CuNi [Pm3̄m, #221] was studied in GGA-PBEsol, where its average Fermi velocity equals 2.180 10⁵ m/s, its VRH shear modulus G equals 43.60 GPa, its modulus of elasticity (Hill average) equals 121.6 GPa, its maximum spin magnetic moment on a single atom equals 0.159 μ_B, its energy relative to the CuPt-type phase equals 78.09 meV per atom and its Poisson's ratio (Voigt–Reuss–Hill average) equals 0.395. As measured, Cu0.5Ni0.5 (alloy, Fm-3m) has a Young's modulus of 200 GPa (film, homogeneous annealed foil, (111) texture, in-plane, microtensile test).
CdI2-type CoBr₂ was studied in GGA-PBEsol, where its theoretical E_g equals 0.00 eV. As measured, CoBr2 (P-3m1) has a band gap of 3.0 eV (film, 1 layer, scanning tunnelling spectroscopy).
Co₆MoTa [P4/mmm, #123] (pressure: 7.5 GPa) was studied in GGA-PBEsol, where its cell volume per atom equals 11.1 Å3/atom.
TaHfSi₂ [P4/mmm, #123] was studied in r²SCAN, where its mass per unit volume equals 9.659 g/cc, its mean nearest-neighbour distance equals 2.609 Å, its a-axis lattice constant equals 3.700 Å, its unit cell dimension c equals 5.218 Å and its average distance from the Si site to its 6 nearest neighbors equals 2.614 Å.
RuSi₂ [Fm3̄m, #225] (in the unit cell of CoSi₂) was studied in GGA-PBEsol, where its density of states N(E) averaged over approximately E_F ± 0.2 eV equals 0.576 states/eV per atom, its average Fermi velocity equals 6.660 10⁵ m/s, its C11 equals 346.0 GPa, its C12 equals 385.0 GPa and its C44 equals -36.83 GPa.
rutile VO2 [P42/mnm] was studied in DFT-LDA, where its magnetic moment equals 0.28 μ_B/atom.
B1 VC (under biaxial strain of +0.8% in the (001) plane) was studied in GFN1-xTB (tight binding), where its lowest zone-centre optic mode frequency (negative when imaginary) equals 409.8 cm⁻¹.
Within PW91, an isolated sheet of GeIn₂S₂Te₂ is found to have a density of states N(E) averaged over approximately E_F ± 0.2 eV of 0.234 states/eV per atom.
Within SevenNet-0 (machine-learned potential), AgBePt₂ [Fm3̄m, #225] (remark: without LO-TO splitting) is found to have a highest Γ-point phonon frequency of 221 cm⁻¹.
V₂Zr₂GeSi [P4mm, #99] was studied in GGA-PBEsol, where its cell volume per atom equals 16.2 Å3/atom.
Within GGA-PBE, Al2Ga2P3As [Pm] is found to have a hole effective mass m_h* harmonically averaged over directions of 0.285 mₑ.
Within PBE+D3(BJ), CaNS₃ [R3̄, #148] (in the unit cell of CaNSe₃) is found to have a mean nearest-neighbour distance of 1.960 Å and a mean first-shell distance at the S site of 1.734 Å.
Within DFT-LDA, Pb3S2Se [P-3m1] (-0.8% biaxial strain in the (0001) plane) is found to have an a-axis lattice constant of 4.150 Å, a unit cell dimension c of 10.34 Å, a mass per unit volume of 8.235 g/cc, a mean nearest-neighbour distance of 2.938 Å, a shortest bond length from S to its first coordination sphere of 2.925 Å and a longest S bond length in the first coordination shell of 2.926 Å.
CdZn5STe5 [P3m1] was studied in GGA-PBEsol (remark: doubtful: the gap is so narrow that the bands may be inverted), where its hole effective mass m_h* harmonically averaged over directions equals 0.233 mₑ.
HfTiV2O8 [C222] (-1.5% biaxial strain in the (010) plane) was studied in rSCAN, where its density of states N(E) averaged over approximately E_F ± 0.4 eV equals 0.399 states/eV per atom, its spin polarization ratio near the Fermi energy equals 99.62 %, its maximum spin magnetic moment on a single atom equals 1.056 μ_B, its elastic strain energy equals 5.029 meV per atom and its half-trace of the in-plane stress tensor (compression negative) equals -4.482 GPa.
ZnSe [F4̄3m, #216] (in the unit cell of ZnS) was studied in GW (G₀W₀@LDA), where its theoretical direct gap E_g,dir equals 2.627 eV. In experiments on unstrained ZnSe (zincblende, F-43m), the band gap is 2.67 eV.